Simulation summary

* ordered AlP₀.₅As₀.₅ (R3m), (0001) biaxial strain, ε = +2%: PBE mean atomic volume 22.9 Å3/atom
* WTaSSe₃ (P3m1): optB88-vdW density of states N(E) averaged over approximately EF ± 0.2 eV 0.462 states/eV per atom
* ordered Hf₀.₅Zr₀.₅Cl₄ (P1̄), (100) biaxial strain, ε = -2.4%: PBE+D3(BJ) (remark: doubtful) average electron effective mass 4.26 m0
* Ba3Zr2TiO9 (P4/mmm), -0.5% uniaxial strain along [110]: PBEsol mean atomic volume 14.0 Å3/atom
* cubic perovskite KCdF₃: PBEsol calculated density 4.120 g/cm³, mean nearest-neighbour distance 2.372 Å, a-axis lattice constant 4.380 Å, mean Cd-site bond distance (CN = 6) 2.190 Å
* Sn₂GePb (P4̄m2): PBEsol lowest optical phonon frequency at Γ (imaginary shown as negative) 30.44 cm⁻¹
* Cs4ZrGeCl12 (R-3m): HSE06 theoretical electronic band gap 3.97 eV
* VCoSi (F-43m): vdW-DF2 average electron effective mass 0.34 m0
* La₂Pd₂ZnSn intermetallic (Pc), (100) biaxial strain, ε = +1.2%: PET-OMAD-S (machine-learned potential) (remark: doubtful: it relaxed to a cell whose proportions differ from the given one's by over 8%) mean atomic volume 23.2 Å3/atom
* BN (Fmm2), uniaxial strain ∥ [100]: +1.2%: rVV10 theoretical Eg (direct) 4.460 eV; vs lab value: BN (hexagonal (layered), P63/mmc): smallest direct gap 6.42 eV (film, 300 K, photocurrent excitation spectroscopy)
* CoPtNi intermetallic (P3m1): r2SCAN density of states N(E) averaged over approximately EF ± 0.2 eV 0.964 states/eV per atom, average electron speed at the Fermi level 3.835 10⁵ m/s, degree of spin polarisation around EF -68.37 %, maximum spin magnetic moment on a single atom 2.001 μB
* RuCoNi intermetallic (P2₁/m), (100) biaxial strain, ε = +1.5%: PBEsol longest Co–neighbour distance in the first coordination sphere 2.594 Å, perpendicular strain ε⊥ along the (100) normal -0.982 %